DFT results

NbCoSn (F-43m, cubic) was studied in HSE06 (remark: without LO-TO splitting), where its ω_max(Γ) equals 261 cm-1.
SrAsH (P21/m, monoclinic) ((010) plane strained biaxially by +0.8%) was studied in PET-OMAD-S (machine-learned potential) (remark: without LO-TO splitting), where its ω_max(Γ) equals 1884 cm-1.
Within HISS, Ru2Si (I4/mmm, tetragonal) (at the lattice parameters of Pt2Si) (remark: without LO-TO splitting) is found to have an ω_max(Γ) of 366 cm-1.
Within PBEsol, La2SSe2 (Immm, orthorhombic) (remark: without LO-TO splitting) is found to have an ω_max(Γ) of 223 cm-1.
When GaS (3R rhombohedral R-3m) is measured, the highest zone-centre phonon is 362 cm⁻¹ (film, Raman). Within BEEF-vdW, GaS (R-3m, rhombohedral) (+0.75% [11-20]/[0001] shear strain) (remark: without LO-TO splitting) is found to have an ω_max(Γ) of 348 cm-1.
Within PBEsol, KTaAs2 (I-42d, tetragonal) ((001) plane strained biaxially by -0.8%) (remark: without LO-TO splitting) is found to have an ω_max(Γ) of 297 cm-1.
Ca3SiF2 (Cmcm, orthorhombic) was studied in HSE06 (remark: without LO-TO splitting), where its ω_max(Γ) equals 447 cm-1.
Within r2SCAN, SrZrAs2O8 (C2/m) (remark: without LO-TO splitting) is found to have an ω_max(Γ) of 948 cm-1.
Within r2SCAN, Pd2Ni4ZnCd5 (I4/mmm) (at 3 GPa) (remark: without LO-TO splitting) is found to have an ω_max(Γ) of 242 cm-1.
Within PBEsol, MgTe (P42/mnm) (remark: without LO-TO splitting) is found to have an ω_max(Γ) of 274 cm-1.
Co3Si (Pm-3m, cubic) was studied in HISS (remark: without LO-TO splitting), where its ω_max(Γ) equals 321 cm-1.
Within PET-OMAD-S (machine-learned potential), Mg2Zn3Al (R-3m, rhombohedral) ((0001) plane strained biaxially by -0.8%) (remark: without LO-TO splitting) is found to have an ω_max(Γ) of 351 cm-1.
Within PBEsol, KLi2Sb (Pmmn) (remark: without LO-TO splitting) is found to have an ω_max(Γ) of 396 cm-1.
Within PBEsol, Al2Cu2S2TeSe (Cm, monoclinic) (remark: without LO-TO splitting) is found to have an ω_max(Γ) of 382 cm-1.
Within r2SCAN+rVV10, Ti2S3Te (Pmn21, orthorhombic) (remark: without LO-TO splitting) is found to have an ω_max(Γ) of 382 cm-1.
ScZrRhCu (F-43m, cubic) (pressure: 6 GPa) was studied in r2SCAN (remark: without LO-TO splitting), where its ω_max(Γ) equals 245 cm-1.
Within r2SCAN, SnSi3 (P-6m2, hexagonal) (-0.5% [0001] uniaxial strain) (remark: without LO-TO splitting) is found to have an ω_max(Γ) of 471 cm-1.
Cd2HgZnSe4 (Amm2, orthorhombic) was studied in Stillinger-Weber (force field) (remark: without LO-TO splitting), where its ω_max(Γ) equals 302 cm-1.
Within SevenNet-0 (machine-learned potential), Ba2AlTaO6 (Fm-3m, cubic) (remark: without LO-TO splitting) is found to have an ω_max(Γ) of 739 cm-1.
HfZrZnIn (I4/mmm) (at 10 GPa) was studied in PET-MAD-S 1.6 (machine-learned potential) (remark: without LO-TO splitting), where its ω_max(Γ) equals 235 cm-1.
Within PBEsol, Ba6Cu2AuBi3 (Immm, orthorhombic) (remark: without LO-TO splitting) is found to have an ω_max(Γ) of 101 cm-1.
As measured, CsI (Pm-3m) has a highest zone-centre phonon of 63.7 cm⁻¹ (give or take 1.7). Within HSE06, CsI (P63/mmc, hexagonal) (remark: without LO-TO splitting) is found to have an ω_max(Γ) of 67 cm-1.
ScMg3AlO6 (R3m, rhombohedral) was studied in rigid-ion Morse (force field) (remark: without LO-TO splitting), where its ω_max(Γ) equals 789 cm-1.
CdZnSn2As4 (I-4) (at 6 GPa) was studied in PBEsol (remark: without LO-TO splitting), where its ω_max(Γ) equals 263 cm-1.
SnSe2O6 (P21/c, monoclinic) (biaxially strained by +2.4% in the (100) plane, cell otherwise fixed) was studied in SevenNet-l3i5 (machine-learned potential) (remark: without LO-TO splitting), where its ω_max(Γ) equals 823 cm-1.
Nb5Pt (Cmmm, orthorhombic) was studied in PET-OMat-S (machine-learned potential) (remark: without LO-TO splitting), where its ω_max(Γ) equals 232 cm-1.
MgB2C2 (Pnnm) (at 5 GPa) was studied in PBEsol (remark: without LO-TO splitting), where its ω_max(Γ) equals 1180 cm-1.
Within r2SCAN, Y2RuAgC (P4/mmm, tetragonal) (remark: without LO-TO splitting) is found to have an ω_max(Γ) of 709 cm-1.
Sc2O2Se (P-3m1, trigonal) was studied in r2SCAN (remark: without LO-TO splitting), where its ω_max(Γ) equals 509 cm-1.
Within HISS, SrMg5 (P6/mmm, hexagonal) (remark: without LO-TO splitting) is found to have an ω_max(Γ) of 281 cm-1.
Pb4CdSnSe6 (P-3m1) was studied in PBEsol (remark: without LO-TO splitting), where its ω_max(Γ) equals 157 cm-1.
Cd4ZnSTe4 (R3m, rhombohedral) was studied in r2SCAN (remark: without LO-TO splitting), where its ω_max(Γ) equals 270 cm-1.